Simulation summary

1. orthorhombic Sn$_2$F$_3$I in Cmcm: PBEsol+D3 calculated lowest direct bandgap 2.409 eV
2. hexagonal TiO$_2$ in P6$_2$22: HSE06 hybrid DFT calculated lowest direct bandgap 5.093 eV [experiment: TiO2 (anatase, I41/amd): smallest direct gap = 3.5 eV]
3. chalcopyrite CuInSe$_2$(110) surface, 6.1 Å film: DFT-LDA calculated lowest direct bandgap 0.933 eV [experiment: bulk CuInSe2 (chalcopyrite, I-42d): band gap = 0.99 eV]
4. chalcopyrite LiGaSe$_2$(110) surface, 4.2 Å film: HSE06@PBE calculated lowest direct bandgap 3.646 eV [experiment: bulk LiGaSe2 (I-42d): band gap = 3.3 eV (powder, diffuse reflectance)]
5. trigonal ordered Ga$_{0.5}$Al$_{0.5}$N(11$\bar{2}$0) surface in P3m1, 6.3 Å film: DFT (PBE) calculated lowest direct bandgap 2.157 eV
6. trigonal GaAlNP(11$\bar{2}$0) surface in P3m1, 5.2 Å film: HSEsol calculated lowest direct bandgap 2.156 eV
7. α-cristobalite SiO$_2$ in P4$_1$2$_1$2: DFT (PBEsol) calculated lowest direct bandgap 5.514 eV [experiment: SiO2 (P42/mnm): optical gap = 8.75 eV (single crystal, 290 K, optical absorption threshold)]
8. tetragonal ordered InP$_{0.5}$As$_{0.5}$(110) surface in I$\bar{4}$2d, 6.3 Å film: HSE06@PBE calculated lowest direct bandgap 1.394 eV